Calculated properties

| Crystal | Space group | lab value | Method | Remark | Highest-frequency Γ mode without LO–TO splitting [cm-1] |
|---|---|---|---|---|---|
| 4H-Ag | P63/mmc | - | PET-OMAD-S (machine-learned potential) | without LO-TO splitting | 176 |
| ordered Rb$_{0.5}$Na$_{0.5}$HI$_2$ | I222, #23 | - | PBEsol | without LO-TO splitting | 931 |
| β-NaS | - | highest zone-centre phonon = 450 cm⁻¹ (powder, Raman) | PBEsol | without LO-TO splitting | 442 |
| Zr$_3$S$_3$SeTe$_2$ | Cm, #8 | - | rVV10 | without LO-TO splitting | 317 |